DFT results

HSE03 gives BiSbTe3 (P2_1/m, No. 11) (ε_biax = -1% in the (001) plane) a computed min. direct gap of 0.424 eV.
HSE06@PBE predicts that YNbO4 (P21) has a computed min. direct gap of 4.872 eV. When YNbO4 (C2/c) is measured, the optical gap is 4.4 eV (luminescence excitation spectrum).
HSE06@PBE predicts that ZrSi2O6 (C222, No. 21) (ε_biax = -4.5% in the (100) plane) has a computed min. direct gap of 6.912 eV.
GW (G₀W₀@PBEsol) predicts that Ti2AlCuO6 (R3, No. 146) (ε_biax = -2.25% in the (0001) plane) has a computed min. direct gap of 1.925 eV.
HSE06@PBE predicts that MoW3O12 (P4, No. 75) (ε_biax = -1.5% in the (001) plane) has a computed min. direct gap of 2.502 eV.
GGA-PBE gives Zn5Se2Te3 (R3m, No. 160) (ε_biax = +2% in the (10-10) plane) a computed min. direct gap of 0.302 eV.
PBE0 gives sodium metaniobate (R3m, No. 160) (ε_biax = +0.8% in the (0001) plane) a computed min. direct gap of 5.615 eV. Experiment gives unstrained NaNbO3 (Pbcm) a smallest direct gap of 4.45 eV (295 K, spectroscopic ellipsometry).
WC+SOC predicts that potassium bromide (P6_3/mmc, No. 194) has a computed min. direct gap of 4.275 eV. When KBr (rock-salt, Fm-3m) is measured, the band gap is 7.5 eV (approximate).
HSE predicts that Ba2SrSn3O9 (P4/mmm) has a computed min. direct gap of 2.839 eV.
HSE06@PBE gives wurtzite beryllium telluride (P6_3mc, No. 186) (uniaxially strained by +1.5% along [11-20], zero transverse strain) a computed min. direct gap of 3.411 eV. Measurements on unstrained BeTe (F-43m) find a smallest direct gap of 4.2 eV.
LDA (VWN) predicts that Li4PCl (R-3m) (-4.5% biaxial strain in the (0001) plane) has a computed min. direct gap of 0.414 eV.
GW (G₀W₀@PBE) gives rock salt zinc monoxide a computed min. direct gap of 2.933 eV. Experiment gives ZnO (wurtzite, P63mc) a band gap of 3.37 eV (bulk).
GW (G₀W₀@PBE) predicts that 2H-silver indium oxide (P6_3/mmc, No. 194) (ε_biax = -3% in the (0001) plane) has a computed min. direct gap of 1.931 eV. When unstrained AgInO2 (3-layer polytype, R-3m) is measured, the smallest direct gap is 3.0 eV (powder, diffuse reflectance).
vdW-DF predicts that LiAsCr4O8 (I-4m2) (+1% biaxial strain in the (001) plane) has a computed min. direct gap of 1.037 eV.
PW91 predicts that ScYN2 (C2/m) (remark: doubtful: the gap is so narrow that the bands may be crossed or inverted) has a computed min. direct gap of 0.572 eV.
HSE06@PBE gives Y2InGaO6 (P-6m2) (at 8 GPa) a computed min. direct gap of 4.550 eV.
PBE0@PBE gives MoSeTe (P3m1, No. 156) a computed min. direct gap of 1.928 eV.
PBE0 predicts that 1T-SnSSe has a computed min. direct gap of 2.596 eV.
GLLB-SC gives AlGaSb2 (R3m, No. 160) a computed min. direct gap of 0.458 eV.
WC predicts that AgYTe2 (P-42_1m, No. 113) (+2% [110] uniaxial strain) has a computed min. direct gap of 0.801 eV.
PBE0@PBE predicts that hafnium zirconate (Cmmm, No. 65) has a computed min. direct gap of 6.470 eV.
PBE0@PBE gives Ga4TeSe3 (P3m1, No. 156) (ε_biax = -1% in the (0001) plane) a computed min. direct gap of 2.074 eV.
DFT-LDA predicts that lead zirconate titanate 50/50 (P4/mmm, No. 123) (external pressure of 9 GPa) has a computed min. direct gap of 1.520 eV.
HSE06@PBE predicts that palmierite-type Nb2Ba3O8 (R-3m, No. 166) (+4.5% [1-100] uniaxial strain) has a computed min. direct gap of 6.154 eV.